Simulation summary

orthorhombic K3Nb3O15W2 [Cmm2] by DFT (r2SCAN) (remark: without LO-TO splitting) → highest zone-center phonon 946 cm-1
LuAlF6 [I4/m] by DFT (r2SCAN) (remark: without LO-TO splitting) → highest zone-center phonon 666 cm-1
orthorhombic niobium oxide phosphate by DFT (r2SCAN) (remark: without LO-TO splitting) → highest zone-center phonon 1220 cm-1
monoclinic ScCN2H(CN2) [Cm] by DFT (r2SCAN) (remark: without LO-TO splitting) → highest zone-center phonon 2916 cm-1
monoclinic tribarium tungstate [P2_1/c] by hybrid DFT (HSE06) (remark: without LO-TO splitting) → highest zone-center phonon 803 cm-1
rhombohedral BiO2Rb [R-3m] by DFT (r2SCAN) (remark: without LO-TO splitting) → highest zone-center phonon 396 cm-1
tetragonal La2PbS4 [I-42d] by DFT (r2SCAN) (remark: without LO-TO splitting) → highest zone-center phonon 278 cm-1
orthorhombic CsPPbSe4 [Pnma] by r2SCAN+rVV10 (remark: without LO-TO splitting) → highest zone-center phonon 446 cm-1
trigonal magnesium diazide [P-3m1] by r2SCAN+rVV10 (remark: without LO-TO splitting) → highest zone-center phonon 2288 cm-1
triclinic divanadium pentoxide [P1] by DFT (r2SCAN) (remark: without LO-TO splitting) → highest zone-center phonon 1081 cm-1 [lab value: V2O5 (layered V2O5 (PDF 41-1426), Pmmn): highest zone-centre phonon 996 cm⁻¹ (powder, operando Raman spectroscopy)]
YAgTe2 [P3m1] by r2SCAN+rVV10 (remark: without LO-TO splitting) → highest zone-center phonon 177 cm-1
rhombohedral GePbTe2 [R3m] by r2SCAN+rVV10 (remark: without LO-TO splitting) → highest zone-center phonon 146 cm-1